| Crystal | Symmetry | System | experiment | Method | Remark | Result |
|---|---|---|---|---|---|---|
| HT-lithium cobalt dioxide | - | temperature: 300 | thermal conductivity = 4 W/(m K) (polycrystal, 280 K, steady-state) | r2SCAN+U+rVV10 | - | maximum directional κL at room temperature from the r2SCAN+U phonon Boltzmann transport equation 46.51 W/m·K; directionally averaged isotopically pure lattice thermal conductivity κ_lat at room temperature from the Boltzmann transport equation with r²SCAN+U 34.84 W/m·K; relative weight of four-phonon processes in the scattering of heat-conducting phonons at room temperature (r2SCAN+U Boltzmann transport) 14.0 %; phonon mean free path at 50% cumulative lattice thermal conductivity at room temperature (BTE, r2SCAN+U) 31.5 nm; lattice thermal conductivity along the a axis at room temperature from the Boltzmann transport equation with r2SCAN+U 46.51 W/m·K; r2SCAN+U phonon thermal conductivity in the b direction at room temperature from the Boltzmann transport equation 46.51 W/m·K |
| Ga3Ru | P4_2/mnm, no. 136 | - | - | r²SCAN | - | net magnetic moment μ 0.0 μB per atom |
| BeAl2TiO6 | Pnma | - | - | r²SCAN | - | modulus of elasticity in shear 139 GPa; Young's modulus (Y) 347 GPa |
| TaMo2N | P4/nmm | - | - | r²SCAN | - | volumetric mass density 12.17 g cm⁻³; decomposition energy ΔEd (compound minus competing phases) 24 meV per atom; total density of states (TDOS) at EF 0.26 per eV per atom |
| LaB | R-3m, no. 166 | - | - | r2SCAN+rVV10 | - | volumetric mass density 6.24 g cm⁻³; E_coh 5.55 eV atom⁻¹; total density of states (TDOS) at EF 0.629 per eV per atom |
| C35H4 | P-1 | - | - | HSE06 | - | calculated smallest direct band-gap energy Eg,dir 0.06 eV |
| SrB2O4 | Pbcn | - | - | r2SCAN+rVV10 | - | formation energy -2.9 eV atom⁻¹ |
| ScYSi2O4N2 | P-1, no. 2 | - | - | HSE06 | - | calculated smallest direct band-gap energy Eg,dir 5.80 eV; calculated E_gap with SO coupling 5.80 eV |
| Bi2BaO4 | C2/m, no. 12 | - | - | time-dependent r2SCAN | - | main EELS peak energy (TDDFT) 25.8 eV |
| La6O16 | C2/m, no. 12 | - | - | r2SCAN+rVV10 | the magnetic order is undecided | net magnetic moment μ 0.0 μB per atom |
| Be4ZnSe5 | I-4m2, no. 119 | - | - | r²SCAN | - | modulus of elasticity in shear 49 GPa; Young's modulus (Y) 122 GPa |
| ZrNbO3N | P21 | - | - | HSE06, of the electrons alone, at long wavelengths | - | birefringence Δn 0.146; n 2.463 |
| silver indium disulfide | P4_12_12, no. 92 | (1 0 0)-oriented surface | - | r²SCAN | - | specific surface energy 0.3 J/m^2 |
| YHF2 | Fm-3m, no. 225 | - | - | r²SCAN | - | volumetric mass density 5.12 g cm⁻³; decomposition energy ΔEd (compound minus competing phases) 313 meV per atom; E_coh 4.97 eV atom⁻¹ |
| VNbTiB6 | P-6m2, no. 187 | - | - | r²SCAN | - | volume 9 Å3/atom |
| W7Te6S8 | P-6 | - | - | an independent-particle absorption spectrum (r2SCAN, shifted to HSE06's gap) | - | calculated offset of the absorption edge above Eg 0.02 eV; 589 nm birefringence 1.027; RI at 589 nm 4.25 |
| HfGd2O5 | Cmcm, no. 63 | - | - | r²SCAN | - | volumetric mass density 7.42 g cm⁻³; decomposition energy ΔEd (compound minus competing phases) 55 meV per atom; E_coh 7.30 eV atom⁻¹ |
| B3O2F5 | P2_1, no. 4 | - | - | r²SCAN | - | static relative permittivity 3 |
| chalcopyrite copper aluminium disulphide | I-42d, no. 122 | - | band gap = 3.5 eV (chalcopyrite, 298 K) | DD-r2SCANH with spin-orbit coupling | - | calculated electronic band gap 3.5 eV |
| AlMgKP2 | I-4m2, no. 119 | temperature: 300 | - | Boltzmann equation in PET-MAD, on a structure that the potential relaxed and DFT didn't | - | off-diagonal share of the lattice thermal conductivity at room temperature in an MLIP-based BTE calculation 2.81 %; four-phonon scattering fraction for heat-carrying phonons at room temperature (BTE, MLIP) 25.6 %; phonon mean-free-path at a normalised accumulated thermal conductivity of 0.5 at room temperature (Peierls–Boltzmann equation, ML interatomic potential) 9.5 nm; a-axis lattice thermal conductivity at room temperature (BTE, machine-learned potential) 5.65 W/m·K; b-axis lattice thermal conductivity at room temperature (machine-learned interatomic potential, phonon BTE) 5.65 W/m·K; lattice thermal conductivity κL in the c direction at room temperature from the phonon BTE with a machine learning interatomic potential 1.48 W/m·K |
| nickel(II) niobate | P2_1/c, no. 14 | - | - | HSE06, on the structure from r2SCAN+U | - | ε_inf 5.09 |
| Zr7Ti2O9 | P-62m | - | - | r2SCAN+U, with independent particles | - | k_film(365 nm) 2.50; n_film(365 nm) 2.15 |
| Ga2BaSi2As2 | R-3m, no. 166 | - | - | r2SCAN+rVV10 | - | volumetric mass density 4.80 g cm⁻³; decomposition energy ΔEd (compound minus competing phases) 67 meV per atom; E_coh 3.95 eV atom⁻¹ |
| ReWNbS6 | P2_1/m, no. 11 | - | - | r²SCAN | - | bulk modulus K 42 GPa |